1. niobium gallium carbide MAX phase in No. 194, +2.4% uniaxial deformation along [11-20]: HSE06 electronic DOS in a window of about ±0.2 eV centered on the Fermi energy 0.353 states/eV per atom, energy difference ΔE with respect to the unstrained lattice 6.098 meV per atom, uniaxial stress (+ tensile, − compressive) 5.505 GPa
2. tetragonal AgCuB2Se4 in No. 82: PBEsol volume per atom 17.6 Å³ per atom
3. trigonal Lu2CN2O2 in No. 164: r2SCAN hole effective mass m_h* harmonically averaged over directions 2.129 m_e, polycrystalline shear modulus in the Voigt-Reuss-Hill approximation 30.09 GPa, VRH-averaged elastic modulus E 84.28 GPa, C11 203.1 GPa, C12 103.5 GPa
4. orthorhombic CuAuS in No. 63, in the AgCuS lattice: r2SCAN+D4 (remark: doubtful: the gap is so narrow that the bands may be crossed or inverted) calculated E_g^dir 0.565 eV
5. triclinic NbTa3O10 in No. 1, -1.5% uniaxial deformation along [100]: DD-RSH-CAM calculated bandgap 5.11 eV
6. orthorhombic Au2SrGeS4 in No. 23: SevenNet-l3i5 (machine-learned potential) (remark: doubtful: it relaxed to a cell whose proportions differ from the given one's by over 8%; without LO-TO splitting) top zone-centre optical mode 330 cm⁻¹
7. monoclinic Bi2Ba2O7 in No. 12, (010) in-plane biaxial strain of -3.6%: r2SCAN (remark: doubtful) hole effective mass m_h* harmonically averaged over directions 1.955 m_e
8. rhombohedral Cu4Ti3Mg in No. 166: PBEsol volume per atom 14.2 Å³ per atom
9. hexagonal GaAu2Zn in No. 194: WC calculated bandgap 0.00 eV
10. orthorhombic AlGaTl3Sb5 in No. 44, (010) in-plane biaxial strain of +0.8%: OFR2 electronic DOS in a window of about ±0.2 eV centered on the Fermi energy 0.063 states/eV per atom
11. trigonal Re2Sn2Se5Te3 in No. 156: GAM electronic DOS in a window of about ±0.4 eV centered on the Fermi energy 0.590 states/eV per atom
12. Cd2Hg4S3Se3 in P3m1: PET-OMat-S (machine-learned potential) volume per atom 28.6 Å³ per atom
13. PtAs in P63/mmc: WC electronic DOS in a window of about ±0.2 eV centered on the Fermi energy 0.499 states/eV per atom, ⟨v_F⟩ 6.624 10⁵ m/s
14. tetragonal Li2Pb2STeF2 in No. 99, in the Ba2Li2STeF2 lattice: r2SCAN+rVV10 photon energy at which the absorption coefficient reaches 10 μm⁻¹ 2.726 eV, R(589 nm) 24.95 %, n(589 nm) 2.994, optical constant k at λ = 589 nm 0.075, n(193 nm) 1.670, optical constant k at λ = 193 nm 1.548
15. In6N5As in P31m, -2.4% uniaxial strain along [11-20]: r2SCAN volume per atom 17.1 Å³ per atom
16. trigonal Cd4SeTe3 in No. 156: HSE06 calculated E_g^dir 1.199 eV
17. AgSc2CSn in P4/mmm: PET-OMAD-S (machine-learned potential) heat of formation -0.43 eV atom⁻¹
18. ScFeC2 in P4/nmm: PBEsol transverse wave speed c_T in a polycrystalline solid 4.303 km/s, Debye temperature from elastic constants 666.4 K
19. monoclinic Al4PAsSb2 in No. 8, +3% uniaxial deformation along [001]: LDA calculated bandgap 0.76 eV
20. VZr2S3Se3 in R3: LDA (VWN) electronic DOS in a window of about ±0.2 eV centered on the Fermi energy 0.536 states/eV per atom, near-E_F spin polarization 89.38 %, maximum spin magnetic moment on a single atom 1.009 μB
21. Rn in Fm-3m: HLE16 calculated bandgap 7.36 eV
22. VCuAl in P4/nmm: HSE06 calculated bandgap 0.00 eV
23. BP in P42/mnm: HSE06 calculated E_g^dir 2.076 eV, hole effective mass m_h* harmonically averaged over directions 0.356 m_e; vs lab value: BP (F-43m): smallest direct gap 4.25 eV (film, photo- and electroreflectance)
24. monoclinic C5H7N3O3 in No. 14, 2 GPa: r2SCAN+D3(BJ) (remark: doubtful: two programs disagree under rVV10) unit-cell parameter a 3.706 Å, b-axis length 15.05 Å